Simulation summary

Q: What does r2SCAN+U give for LiSrLaFeO6 (F-43m, No. 216)?
A: The cell volume per atom is 11.2 Å^3/atom.

Q: What does DFT-r2SCAN give for demicheleite-(I) (BiSI)?
A: The cell volume per atom is 32.8 Å^3/atom.
Measurements on it find a volume of 29.62 Å³/atom (diffraction).

Q: What does r2SCANh give for BaMg2Bi2 (P-3m1)?
A: The cell volume per atom is 34.1 Å^3/atom.
When it is measured, the volume is 33.63 Å³/atom (diffraction).

Q: What does DFT-r2SCAN give for cesium potassium bromide (CsK4Br5) (Pmma, No. 51)?
A: The formation energy from the elements is -1.93 eV/atom.

Q: What does r2SCAN+U give for silver nickel fluoride (AgNi2F6) (P21/c, No. 14)?
A: The formation energy from the elements is -1.95 eV/atom.

Task: estimate the DFT-HSE06 result for CsCl-type CsI.
Answer: formation energy from the elements -1.67 eV/atom
In the lab, it shows a formation enthalpy of -337 kJ/mol (298 K).

Q: What does DFT-PBE give for silver oxide (AgO) (P4/mmm, No. 123)?
A: The net spin moment is 0.20 μB per atom.

Q: What does r2SCAN+rVV10 give for vanadium oxide (V2O5) (C2/m, No. 12)?
A: The computed band-gap energy is 2.39 eV.
Experimentally, V2O5 (Pmmn) has a band gap of 2.24 eV (single crystal, semiconducting state).